DFT results

monoclinic C4Si3Sn (Cm, No. 8); DFT (PBEsol); formation energy: 0.69 eV per atom
CeTe, (110) film, about 8 Å thick, with La for the outermost Ce; DFT (LDA); work function: 2.91 eV
B2 IrAl (Pm-3m), (110) surface, 16.9 Å film; DFT (PBE); density of states within about 0.2 eV of the Fermi level: 0.242 states/eV per atom
AlGa3H12 (R-3m); DFT (PBEsol); bulk modulus: 33 GPa
orthorhombic Cl3CsSr (Cmcm, No. 63), (110) facet, 4.1 Å thick film; DFT (PBEsol); surface energy: 0.28 J/m²
HfZr, (11-20) surface slab, about 10 Å thick, with iron in place of the outermost hafnium; DFT (PBE); net magnetic moment: 0.02 μB per atom
B2 CoTi (Pm-3m, No. 221), (110) facet, 16.9 Å thick film; DFT (PBE) (remark: doubtful); net magnetic moment: 0.26 μB per atom
rhombohedral AlGaIn2S6 (R3, No. 146), neutral Ga-on-In antisite (site 2 of 2), 30-atom simulation cell, with respect to the elemental phases; DFT (r2SCAN) (remark: doubtful: it includes the strain energy of another functional's geometry); formation energy: 0.41 eV
tetragonal AlO4P (I-4, No. 82), Ga-on-Al substitution, 1 in every 5 substituted; DFT (PBEsol); lattice constant a: 5.004 Å; lattice constant c: 7.413 Å; mean distance from the doped site to its 4 nearest neighbours: 1.822 Å; change in volume per atom: -1.220 %
LiCo2 (P63/mmc), Ni substituting for Co (site 1 of 2), 4.17% Ni; DFT (PBEsol); density of states within about 0.4 eV of the Fermi level: 1.012 states/eV per atom; spin polarisation near the Fermi level: -54.67 %; net spin moment of the cell: 34.24 μB; largest spin moment on one atom: 1.660 μB
hexagonal CaMg14Nb (P-6m2, No. 187); DFT (PBE); density of states within about 0.4 eV of the Fermi level: 0.524 states/eV per atom
orthorhombic N2TiZr (Cmmm, No. 65), Sn-on-Ti substitution (site 2 of 2), 25% Sn-doped; DFT (r2SCAN); density of states within about 0.4 eV of the Fermi level: 0.320 states/eV per atom
hcp Tc, (10-10) facet, 11.8 Å thick film; DFT (r2SCAN); density of states within about 0.2 eV of the Fermi level: 0.916 states/eV per atom
MnP-type PdSi (Pnma), (010) surface, 6.9 Å film; DFT (PBEsol); work function: 4.69 eV
monoclinic MoSe4W (C2/m, No. 12), neutral Mo-on-W antisite, 24-atom simulation cell, with respect to the elemental phases; PET-OMAD-S (machine-learned potential) (remark: doubtful: it includes the strain energy of another functional's geometry); formation energy: -0.38 eV
polar orthorhombic HfO2 (Pca21, No. 29), (100) facet, 10.5 Å thick film; DFT (r2SCAN) (remark: doubtful: it includes the strain energy of another functional's geometry); surface energy: 1.56 J/m²
hexagonal BaCu (P63/mmc, No. 194), (10-10) facet, 3.9 Å thick film; DFT (r2SCAN); work function: 2.69 eV [experiment: BaCu (P63/mmc): work function 2.5 eV]
monoclinic LaO8Ta2Y (C2, No. 5), Mo-on-Ta substitution (site 2 of 2), 1 in every 8 substituted; DFT (PBEsol); lattice constant a: 7.059 Å; lattice constant b: 11.13 Å; lattice constant c: 5.086 Å; mean distance from the doped site to its 4 nearest neighbours: 1.872 Å; change in volume per atom: -0.072 %
orthorhombic RuY3 (Pnma, No. 62), (100) facet, 10.8 Å thick film; r²SCAN+rVV10; work function: 2.89 eV
Al2CoMn, (110) surface slab, about 8 Å thick, with tin in place of the outermost aluminum; DFT (PBEsol); net magnetic moment: 0.56 μB per atom
monoclinic GeO8SiSn2 (P2, No. 3), In-on-Ge substitution, 1 in every 4 substituted; DFT (PBEsol); net spin moment of the cell: 1 μB; largest spin moment on one atom: 0.090 μB
MnPtSe4, sheet; DFT (r2SCAN); ionization potential: 5.63 eV
tetragonal Ca4OP2 (I4/mmm, No. 139), (100) facet, 4.5 Å thick film; PBE+D4; ionization potential: 3.02 eV
monoclinic CO4Si (P2, No. 3); r²SCAN0; calculated widest gap near the Fermi level: 9.794 eV; calculated gap between filled and empty levels: 9.794 eV